Computed values

Measurements on CaSi2 (R-3m) find a formation enthalpy of -113 kJ/mol, or -0.392 eV per atom (give or take 0.017, at 298 K, from vapour pressures by Knudsen effusion). According to r²SCAN, 6R-CaSi2 (R-3m) has a ΔHf of -0.4 eV atom⁻¹.
According to HSE, NpScAcO6 (#163) has a theoretical band-gap energy of 3.9 eV.
According to r2SCAN+rVV10, ErOCl (R-3m) has a closest Er–O contact distance of 2.23 Å and a closest Er–Cl contact distance of 2.75 Å.
According to r2SCAN+U, olivine MnMgGeO4 has a closest Ge–O contact distance of 1.73 Å, a closest Mg–O contact distance of 2.10 Å and a closest Mn–O contact distance of 2.14 Å.